formula	symmetry	system	theory	mean atomic volume [Å³ per atom]	experiment
Pb$_{4}$AuCs$_{3}$	P-4m2	-	r2SCAN+rVV10	45	-
CuBiRa$_{2}$Se$_{4}$	Cmc2$_{1}$	-	r2SCAN+rVV10	31	-
Cr$_{2}$MgK$_{4}$F$_{11}$	C2/c	-	r2SCAN+U	15	-
cubic Cu₄PdTb	F4̄3m	-	PBE	15	-
RbMgPO4	R-3	-	r2SCAN+rVV10	14	-
PdPbO$_{3}$	Fd-3m	-	PBEsol	13	-
PbI$_{2}$	Cm	-	PBE	49	PbI2 (R-3m): volume = 41.84 Å³/atom (diffraction)
PrBe2Si2	I4/mmm	-	PBE	16	-
zvyagintsevite (PbPd$_{3}$)	-	-	r²SCAN	17	volume = 16.16 Å³/atom (diffraction)
Ag$_{2}$Pt$_{2}$MgBa	Cmmm	-	r²SCAN	21	-
ordered Ge$_{0.5}$Si$_{0.5}$F$_{4}$	P-42$_{1}$m	-	r2SCAN+D4	15	-
La3Tl	Pm-3m	no spin	r²SCAN	33	La3Tl (Pm-3m): volume = 33.75 Å³/atom (diffraction)
Mg$_{3}$BN$_{3}$	P6$_{3}$/m	-	r²SCAN	10	Mg3BN3 (P63/mmc): volume = 12.46 Å³/atom (diffraction)
LiFe2TiO6	P1	-	r²SCAN	10	-
Sc$_{5}$CaO$_{3}$	P-3m1	-	r²SCAN	16	-
VAu	P4/mmm	-	PBE	16	-